First-principles data

Formula	Space group	Case	Theory	Remark	Maximum zone-center phonon frequency (no LO-TO splitting) [1/cm]	measured
C7H10O5	P1	at 1 GPa	rVV10	without LO-TO splitting	3092	-
SrGa2 (strontium digallide)	P6/mmm	[1-100] axis strained uniaxially by +1.5%	r2SCAN	without LO-TO splitting	217	-
Ni2Cu2Al3	I4mm	-	PET-OMat-S (machine-learned potential)	without LO-TO splitting	337	-
LuTeSe2O	P4/nmm	-	MACE-MPA-0 (machine-learned potential)	without LO-TO splitting	420	-
PbCaSn2O6	P4/mmm	-	MACE-MPA-0 (machine-learned potential)	without LO-TO splitting	763	-
HfMnCoSn	F-43m	-	HISS	without LO-TO splitting	280	-
Au7Cu	Cmmm	-	r2SCAN	without LO-TO splitting	184	-
LiLuF4 (lutetium lithium fluoride)	P2/c	-	PBEsol	without LO-TO splitting	471	-
BaKNiF6	P312	-	MACE-MPA-0 (machine-learned potential)	without LO-TO splitting	406	-
LiVRuSi	F-43m	-	PBEsol	without LO-TO splitting	507	-
Ti5Fe3	Cmmm	-	r2SCAN	without LO-TO splitting	339	-
U2Co3Al	P6_3/mmc	-	SevenNet-0 (machine-learned potential)	without LO-TO splitting	383	-
GaAl2As3	P3m1	cell parameters taken from GaAl2P3	PBEsol	without LO-TO splitting	420	-
C10H10Fe	P2_1/c	at 3 GPa	HSE06+D3(BJ)	without LO-TO splitting	3318	C10H10Fe (P21/c) at ambient pressure: highest zone-centre phonon = 3101 cm⁻¹ (single crystal, 295 K, ATR-FTIR)
Y6O3N2	C2/m	-	PBEsol	without LO-TO splitting	460	-
Cd3ZnSeTe3	P3m1	-	PET-OMat-S (machine-learned potential)	without LO-TO splitting	180	-
LuGa2	P6/mmm	-	PET-MAD-S 1.6 (machine-learned potential)	doubtful: it relaxed to a cell whose proportions differ from the given one's by over 8%; without LO-TO splitting	260	-
Co2NiPd	P4/nmm	-	LDA	without LO-TO splitting	283	-
Sb2S2Te	I4/mmm	-	PBEsol	without LO-TO splitting	291	-
Ru3Pd3Al5Sn	Cmm2	-	PET-OMAD-S (machine-learned potential)	without LO-TO splitting	376	-
Rh2Ir4In7Sn	Pm	-	PET-OMat-S (machine-learned potential)	without LO-TO splitting	190	-
AlB2 (aluminium diboride)	P6/mmm	-	MACE-MPA-0 (machine-learned potential)	without LO-TO splitting	637	highest zone-centre phonon = 980 cm⁻¹ (hexagonal AlB2-type, Raman scattering)
Ca2TiSnO6	Fm-3m	-	SevenNet-0 (machine-learned potential)	without LO-TO splitting	844	-
HfRu4Zn2Ge	P4/mmm	-	HSE06	without LO-TO splitting	259	-
MoMnCu6	P-6m2	-	MACE-MPA-0 (machine-learned potential)	not the ground state; without LO-TO splitting	232	-
BaSnCuSe3	P2_1/m	-	MACE-MPA-0 (machine-learned potential)	without LO-TO splitting	162	-
Sc6CoNi	Pmmm	-	PET-OMat-S (machine-learned potential)	without LO-TO splitting	238	-
Cs2KRbSe6	Cm	-	PET-OMAD-S (machine-learned potential)	without LO-TO splitting	243	-
BaAl2TiO6	I-42m	-	MACE-MPA-0 (machine-learned potential)	without LO-TO splitting	755	-
BaTi2SnO6	P4/mmm	-	SevenNet-0 (machine-learned potential)	without LO-TO splitting	641	-
Ti3PdPt2Si3	P3m1	-	MACE-MPA-0 (machine-learned potential)	without LO-TO splitting	277	-
CaZrSeO6	P312	-	PBEsol	without LO-TO splitting	673	-